First-principles data

Within r2SCAN0, orthorhombic BeSiO3 in Aem2 is found to have a calculated least direct gap of 9.00 eV, a density of 2.74 g/cm³ and an energy above competing phases of 27 meV/atom. hexagonal Hf5Pt3C in P63/mcm was studied in r2SCAN, where its density equals 15.94 g/cm³, its cohesive energy equals 7.30 eV/atom and its states at Fermi level equals 0.684 per eV per atom. Within r2SCAN, ussingite (Na2AlSi3O8(OH)) is found to have a density of 2.53 g/cm³, an energy above competing phases of -2 meV/atom and a cohesive energy of 5.73 eV/atom. As measured, it has a density of 2.5 g/cm³ (ussingite). Within DD-RSH-CAM with spin-orbit coupling, rhombohedral Na4HgP2 in R-3m is found to have a calculated band gap of 2.08 eV. orthorhombic Eu2Pd5AuH in Pmmm was studied in the Hubbard-I limit (on PBEsol, with multiplets scaled to measurement), where its f ion's valence in the Hubbard-I limit equals 3 and its energy to bring an electron from the filled bands into the f shell, in the Hubbard-I limit equals 0.4 eV. Ba3CuNiO5 in Pmmn was studied in HSE06, where its band gap by HSE06 equals 2.71 eV. rhombohedral LaCuTc2O6 in R32 (transition: Néel) was studied in PBE force theorem, Monte Carlo, where its Néel temperature by the force theorem equals 716 K. tetragonal Sr2MnSbO6 in I4/m was studied in r2SCAN+U+rVV10, where its volume equals 12.4 Å³ per atom. trigonal Li2HfN2 in P-3m1 was studied in r2SCAN, where its density equals 7.41 g/cm³ and its cohesive energy equals 5.18 eV/atom. Within r2SCAN, tetragonal Ti4VGaTe2 in I4/mcm is found to have a shear modulus of 64 GPa and a Young's modulus of 163 GPa. orthorhombic KPaF6 in Cmme was studied in r2SCAN+rVV10, where its calculated band gap equals 4.67 eV. rhombohedral Ca4In2Te5 in R-3m was studied in HSE06 under pressure (with r2SCAN's cells and pressures), where its HSE06 gap's slope with the logarithm of the volume equals 8.02 eV and its least direct HSE06 gap's slope with the logarithm of the volume equals 3.20 eV.